First-principles data

PBE+D3(BJ) run on InGaO2 (P3m1), sheet, 1 layer (remark: doubtful) finished: work function φ = 4.50 eV
HSE03 run on Y2Se3 (R-3m) finished: calculated VBM–CBM gap = 2.12 eV
PET-OMat-S+D3(BJ) (machine-learned potential) run on trigonal Sn3ZrSe8 (P-3m1) finished: GH = 16.76 GPa, Hill-averaged Young's modulus = 43.52 GPa, second-order elastic constant C11 = 99.09 GPa, second-order elastic constant C12 = 38.26 GPa, second-order elastic constant C13 = 20.31 GPa, second-order elastic constant C33 = 30.67 GPa
PBE run on TaNb4N5 (P-6m2), neutral N vacancy (site 2 of 3), 40-atom cell finished: mean outward NN displacement Δr around the defect = 0.015 Å, maximum host-atom displacement = 0.022 Å
PW91 run on monoclinic In2Sc3N5 (C2/m), neutral N monovacancy (VN) (next to 3 In and 3 Sc), 30-atom supercell, referenced to the pure elements (remark: doubtful: it includes the strain energy of another functional's geometry) finished: E_f = 2.54 eV
PET-MAD-S 1.6 (machine-learned potential) run on Sn2GeTe3Se3, two-dimensional structure finished: formation energy = -0.12 eV atom⁻¹
CHGNet 0.3.0 (machine-learned potential) run on CuInW2O8 (C2/c) finished: mean atomic volume = 12.3 Å^3/atom [measured: volume 11.68 Å³/atom (diffraction)]
HSE06 run on tetragonal TaScO4 (I-4m2), (100) facet, 3.9 Å slab finished: electron affinity χ = 2.59 eV